Simulation summary

Calculations on the Li-Mg-La-Pd compound LiMgLaPd$_{2}$ in I-4m2 (uniaxial [100] strain of +1.6%) with vdW-DF-cx yield a density of electronic states g(E) within roughly 0.2 eV on either side of the Fermi level of 0.483 states/eV per atom, a strain energy E$_{s}$ of 0.930 meV/atom and a uniaxial stress σ (positive in tension) of 0.972 GPa.

Calculations on C1 Ir1 La1 Si1 in P4/nmm with DFT (r2SCAN) yield a density of electronic states g(E) within roughly 0.2 eV on either side of the Fermi level of 0.150 states/eV per atom.

Calculations on Pd (uniaxial [111] strain of +0.8%) with DFT (r2SCAN) yield a density of electronic states g(E) within roughly 0.2 eV on either side of the Fermi level of 2.146 states/eV per atom, an average v$_{F}$ of 2.932 10⁵ m/s, a Drude ħω_p (rms average over x, y and z) of 7.326 eV, an intraband plasma frequency ω$_{p}$ (E ∥ ab) of 7.396 eV, an intraband plasma energy for polarisation parallel to the c axis of 7.184 eV and a direction-averaged ρλ of 4.466 10⁻¹⁶ Ω m². Measurements on unstrained Pd (Fm-3m) find a plasma energy of 5.67 eV (from infrared Drude fit, optical) and a plasma energy of 5.46 eV (Drude fit by eye to infrared optical constants).

Calculations on Ti2PtAl5 in Cmmm with DFT (PBEsol) yield a density of electronic states g(E) within roughly 0.2 eV on either side of the Fermi level of 0.387 states/eV per atom, a polycrystalline shear modulus in the Voigt-Reuss-Hill approximation of 87.68 GPa, an E$_{Hill}$ of 216.3 GPa, a ν$_{VRH}$ of 0.234, a v$_{L}$ (polycrystal) of 6.556 km s⁻¹ and a transverse wave speed c$_{T}$ in a polycrystalline solid of 3.865 km s⁻¹.

With WC, we obtain for the V-Cu compound V$_{3}$Cu in Cmmm a density of electronic states g(E) within roughly 0.2 eV on either side of the Fermi level of 0.932 states/eV per atom and an average v$_{F}$ of 3.224 10⁵ m/s.

With r2SCAN+SOC, we obtain for LaIr2Zn2 in I4/mmm a density of electronic states g(E) within roughly 0.2 eV on either side of the Fermi level of 0.453 states/eV per atom.

With rMS-RPBEl, we obtain for calcium platinum gallium silicide (CaPt$_{2}$GaSi) in I4mm a density of electronic states g(E) within roughly 0.2 eV on either side of the Fermi level of 0.532 states/eV per atom.

Calculations on molybdenum iron scandium nitride (MoFe$_{2}$ScN) in P4/mmm (at the lattice parameters of MoFe$_{2}$GaN) with r2SCAN+SOC yield a density of electronic states g(E) within roughly 0.2 eV on either side of the Fermi level of 0.511 states/eV per atom, a largest atomic spin magnetic moment of 2.230 μ_B and a maximum on-site orbital magnetic moment (absolute value) of 0.060 μ_B.

Calculations on the W-Ni-Ag compound WNi$_{2}$Ag in P4/mmm with DFT (PBEsol) yield a density of electronic states g(E) within roughly 0.2 eV on either side of the Fermi level of 0.572 states/eV per atom, an average v$_{F}$ of 4.434 10⁵ m/s, a polycrystalline shear modulus in the Voigt-Reuss-Hill approximation of 79.22 GPa, an E$_{Hill}$ of 210.6 GPa, an elastic stiffness constant C$_{11}$ of 365.1 GPa and an elastic stiffness constant C$_{12}$ of 117.8 GPa.

Calculations on C1 Ge1 Sn2 in P6$_{3}$mc with OFR2 yield a density of electronic states g(E) within roughly 0.2 eV on either side of the Fermi level of 0.194 states/eV per atom.

With DFT (r2SCAN), we obtain for Heusler Ru2MnGa in Fm-3m (remark: not the ground state) a density of electronic states g(E) within roughly 0.2 eV on either side of the Fermi level of 0.425 states/eV per atom, an average v$_{F}$ of 3.706 10⁵ m/s, a spin polarization around the Fermi energy of 69.82 % and a largest atomic spin magnetic moment of 3.052 μ_B.

With hybrid DFT (HSE06), we obtain for the Ru-Zn-Al compound Ru$_{2}$ZnAl$_{3}$ in Cmmm a density of electronic states g(E) within roughly 0.2 eV on either side of the Fermi level of 0.256 states/eV per atom.

With HSEsol, we obtain for the Ta-Nb-Mo compound TaNbMo in Imma (at the lattice parameters of ZrNbMo) a density of electronic states g(E) within roughly 0.2 eV on either side of the Fermi level of 0.365 states/eV per atom.

Calculations on zirconium copper germanide (ZrCu$_{2}$Ge) in Fm-3m with DFT (r2SCAN) yield a density of electronic states g(E) within roughly 0.2 eV on either side of the Fermi level of 0.377 states/eV per atom and an average v$_{F}$ of 5.576 10⁵ m/s.

Calculations on the Ta-W-Mo compound TaW$_{3}$Mo$_{4}$ in Pmmm (at the lattice parameters of TaNb$_{3}$Mo$_{4}$) with AM05 yield a density of electronic states g(E) within roughly 0.2 eV on either side of the Fermi level of 0.533 states/eV per atom.

With mBEEF, we obtain for WNi3Zn2 in P4/mmm a density of electronic states g(E) within roughly 0.2 eV on either side of the Fermi level of 0.523 states/eV per atom.

With hybrid DFT (HSE06), we obtain for the Ca-Au-Ga-Al compound CaAuGaAl$_{2}$ in I4mm a density of electronic states g(E) within roughly 0.2 eV on either side of the Fermi level of 0.306 states/eV per atom.

Calculations on BaRuCoAs2 in I-4m2 with DFT (LDA) yield a density of electronic states g(E) within roughly 0.2 eV on either side of the Fermi level of 0.503 states/eV per atom.

With DFT (r2SCAN), we obtain for Hf2ZrIn in P4/mmm a density of electronic states g(E) within roughly 0.2 eV on either side of the Fermi level of 0.817 states/eV per atom and an average v$_{F}$ of 3.598 10⁵ m/s.

With r2SCAN+rVV10, we obtain for NiAlGa in Amm2 a density of electronic states g(E) within roughly 0.2 eV on either side of the Fermi level of 0.359 states/eV per atom.

With optB86b-vdW, we obtain for V5Ni in P2/m (+1% biaxial strain in the (001) plane) a density of electronic states g(E) within roughly 0.2 eV on either side of the Fermi level of 1.264 states/eV per atom.

Calculations on the Nb-Al compound Nb$_{8}$Al in Fmmm with LDA (VWN) yield a density of electronic states g(E) within roughly 0.2 eV on either side of the Fermi level of 1.009 states/eV per atom.

With AM05+SOC, we obtain for the Ti-Nb compound TiNb$_{3}$ in P4/mmm a density of electronic states g(E) within roughly 0.2 eV on either side of the Fermi level of 1.702 states/eV per atom.

With rev-vdW-DF2, we obtain for the Sr-Zn-In compound Sr$_{3}$ZnIn$_{2}$ in P4/mmm a density of electronic states g(E) within roughly 0.2 eV on either side of the Fermi level of 0.638 states/eV per atom.